DFT results

r2SCAN meta-GGA gives TaZrSrBaO₆ in P4₂/mmc a density of states within about 0.4 eV of the Fermi energy of 0.196 states/eV per atom and a configurational energy (F4̄3m ordering taken as zero) of -2.412 meV atom⁻¹. rigid-ion Morse (force field) predicts that CaGeO₃ wollastonite has a V/N of 14.4 Å³/atom. Experimentally, it has a volume of 14.31 Å³/atom (diffraction). mBJ gives theta-Al2O3 in C2/m (+1.12% shear strain between [100] and [010]) (remark: doubtful: the differences between the cells may be largely numerical noise or rounding) an electron effective mass m* of 0.43 m_0. PET-OMAD-S (machine-learned potential) gives Sb₇O₅F₁₁ in C2 (at 7.5 GPa) a V/N of 12.8 Å³/atom.